DFT results

Compound  Symmetry  Case  Method  Remark  Result  experimental value
CoNi6Sb  P-6m2  -  PBEsol+DMFT  -  maximum long-time d-shell magnetic moment in the paramagnetic phase 1.414 μ_B; maximum instantaneous local moment of a d shell 1.805 μ_B; ratio of the quasiparticle effective mass to the band mass 2.557  -
PbTi5  P2/m  -  HISS  -  N(E) within ~0.4 eV of E_F 0.478 states/eV per atom  -
MgSiO3  P21/m  -  G0W0+BSE  -  binding energy of the lowest zero-momentum exciton 0.985 eV; spectral position of the lowest-energy bright exciton 7.325 eV; refractive index n at 589 nm with electron-hole interaction 1.572  MgSiO3 (clinoenstatite): refractive index 1.66 (at 589 nm, single value)
Lu3N2  P-3m1  on the lattice of Sc3N2  HSEsol+SOC  -  N(E) within ~0.2 eV of E_F 0.197 states/eV per atom  -
VMgCa2O4  Cmmm  -  HSE06  not the ground state  computed VBM–CBM gap 2.71 eV  -
Lu2Se3  P-3m1  -  HSE06  -  cell volume per atom 29.6 Å^3/atom  -
PtAgWV  Pmmm  -  PBEsol  -  polycrystalline Poisson's ratio ν (Hill average) 0.327; polycrystalline longitudinal sound velocity 4.957 km s⁻¹; v_t (polycrystal) 2.512 km s⁻¹; Debye temperature Θ_D from the average sound velocity 341.5 K  -
WTaSiC3  P3m1  -  LAK  -  computed VBM–CBM gap 0.00 eV  -
titanium nitride  Cm  -  PET-OMat-S (machine-learned potential)  -  cell volume per atom 10.8 Å^3/atom  TiN (Fm-3m): volume 9.49 Å³/atom (diffraction)
Ti4N  Pm-3m  -  BLYP  -  cell volume per atom 14.9 Å^3/atom  -
RhAl5  P-62m  -  optB88-vdW  -  cell volume per atom 15.4 Å^3/atom  -
Al2NP  Pmn21  +3% biaxial strain in the (001) plane  r2SCAN  -  cell volume per atom 15.2 Å^3/atom  -